DFT results

Hf3Zr3PtSb2 in P-62m, +2% biaxial strain in the (0001) plane / PBEsol / volume: 21.5 Å³/atom
Sc5MnPd4 in P4/mmm / MS0 / volume: 18.2 Å³/atom
Au2CuGe4 in R-3m, no. 166 / PET-OMat-S (machine-learned potential) / volume: 19.3 Å³/atom
C2N2Te in Cmce, no. 64 / HSE06+D3 / volume: 22.8 Å³/atom
BaBiO3 in Pm-3m / PBEsol / volume: 16.5 Å³/atom; vs experiment: BaBiO3 (C2/m): volume = 16.35 Å³/atom (diffraction)
GaBPAs in R3m, no. 160, -1.2% biaxial strain in the (0001) plane / PBEsol / volume: 16.4 Å³/atom
MoRuCo in Amm2, no. 38, -1% biaxial strain in the (001) plane / MACE-MPA-0 (machine-learned potential) / volume: 13.3 Å³/atom
GaBN2 in Pmma, no. 51 / rev-vdW-DF2 / volume: 11.9 Å³/atom
MnAu5 in Amm2, no. 38 / r2SCAN (remark: not the ground state) / volume: 17.4 Å³/atom
antiperovskite Ba3SnO in Pm-3m, +1.2% biaxial strain in the (110) plane / rSCAN / volume: 33.2 Å³/atom; vs experiment: unstrained Ba3SnO (Pm-3m): volume = 32.34 Å³/atom (diffraction)
CaAgZnSi2 in F222, no. 22, I-4m2 order / SevenNet-l3i5 (machine-learned potential) / volume: 18.6 Å³/atom
ordered TiCo2Ga0.5Al0.5 in P4/mmm, no. 123, P4/mmm order with 67% unlike pairs / PET-OMat-S (machine-learned potential) / volume: 12.4 Å³/atom
C18H10Cl2 in P-1, at 3 GPa / r2SCAN+D3(BJ)-ATM / volume: 9.0 Å³/atom; vs experiment: C18H10Cl2 (P-1) at ambient pressure: volume = 10.80 Å³/atom (293 K, diffraction)
AgBiS2 in R-3m / PBEsol / volume: 21.2 Å³/atom; vs experiment: AgBiS2 (P-3m1): volume = 22.79 Å³/atom (diffraction)
L10 CoPt in P4/mmm, no. 123, -2.25% biaxial strain in the (001) plane / PET-OMat-S (machine-learned potential) / volume: 12.9 Å³/atom; vs experiment: unstrained CoPt (P4/mmm): volume = 13.34 Å³/atom (diffraction)
InGa4As3Bi2 in R3m / r2SCAN / volume: 27.5 Å³/atom
YCrNi6 in P4/mmm, no. 123 / LDA / volume: 11.7 Å³/atom
ZrTaNb6 in Amm2, no. 38 / HSE06 / volume: 18.4 Å³/atom
ZnMn2SnO6 in R3, no. 146, spins ferromagnetic / PBEsol / volume: 10.6 Å³/atom
V2AlC in R3m / PET-OMat-S (machine-learned potential) / volume: 12.0 Å³/atom
SiO2 in P2_1/c, no. 14 / PET-OMat-S (machine-learned potential) / volume: 12.1 Å³/atom; vs experiment: SiO2 (P3221): volume = 12.56 Å³/atom (diffraction)
In4SnSe8 in R3m / PET-OMAD-S (machine-learned potential) / volume: 26.7 Å³/atom
γ-Bi2Sn2O7 / PET-OMAD-S (machine-learned potential) / volume: 13.6 Å³/atom
VCu3 in Fm-3m, no. 225 / r2SCAN / volume: 11.9 Å³/atom
ordered CdS0.25Se0.5Te0.25 in P4/mmm, no. 123 / r2SCAN / volume: 23.8 Å³/atom
Y3SiN in Pm-3m / PET-OMat-S (machine-learned potential) / volume: 20.7 Å³/atom
Tl3TeO3F3 in R3, no. 146 / SevenNet-0 (machine-learned potential) (remark: doubtful: it relaxed to a cell whose proportions differ from the given one's by over 8%) / volume: 19.8 Å³/atom
VPd3 in P6_3/mmc, no. 194 / r2SCAN / volume: 14.5 Å³/atom; vs experiment: VPd3 (I4/mmm): volume = 14.34 Å³/atom (diffraction)
UNi4Al in F-43m, no. 216, +2% biaxial strain in the (001) plane / PBEsol / volume: 13.3 Å³/atom
AgCu2F4 in P-42m, no. 111, at 1 GPa / PBEsol / volume: 16.0 Å³/atom
ScInPbCl6 in P312, +1% uniaxial strain along [0001] / PBEsol / volume: 30.8 Å³/atom
CdZn3S2Te2 in R3m / PET-MAD-S 1.6 (machine-learned potential) / volume: 25.3 Å³/atom